{"compound": "ordered W₀.₅Mo₀.₅Rh₃", "space_group": "P6̄m2", "method": "MACE-MPA-0 (machine-learned potential)", "elastic constant C44 [GPa]": 123.4, "VRH Poisson's ratio": 0.295, "longitudinal acoustic velocity (polycrystalline average) [km s⁻¹]": 6.293, "transverse acoustic velocity vT in polycrystalline form [km s⁻¹]": 3.395, "Debye temperature (elastic) [K]": 464.5}
{"compound": "L21 MnPd₂Sb", "experiment": "net moment 1.1 μB/atom", "method": "PBEsol", "net magnetic moment μ [μB per atom]": 1.09}